At the LDA level, an atomically thin sheet of alpha-GeSe (3 layers) shows an ionization potential of 4.8 eV. As measured, GeSe (orthorhombic layered, Pnma) has an ionisation energy of 5.48 eV (XPS). At the PW91 level, the (110) cubic RhMn surface [Pm-3m, No. 221] (8.5 Å film) shows a work function φ of 4.3 eV. According to GGA-PBEsol, the (11-20) trigonal BiInAuNi2 surface [P3m1, No. 156] (4.4 Å film) has a work function φ of 4.5 eV. At the GGA-PBEsol level, the (110) chalcopyrite ZnGeAs2 surface (8.1 Å film) shows an ionization potential of 5.0 eV.